First-principles data

Crystal	Symmetry	Case	Theory	Remark	Highest zone-center phonon frequency [cm-1]	measured
AlB2-type YB2	-	(10-10)-plane biaxial strain: +1.5%, cell clamped out of plane	PET-MAD-S 1.6 (machine-learned potential)	without LO-TO splitting	589	-
alpha-Zr	P63/mmc	at 4 GPa	EAM (force field)	without LO-TO splitting	185	-
AgAlTe2	I-42d	-	GGA-PBEsol	without LO-TO splitting	312	-
rhombohedral ZnGeN2	R-3m, rhombohedral	under biaxial strain of -2.4% in the (0001) plane	PET-MAD-S 1.6+D3(BJ) (machine-learned potential)	without LO-TO splitting	715	unstrained ZnGeN2 (Pna21): highest zone-centre phonon 785.9 cm⁻¹ (single crystal, polarized micro-Raman)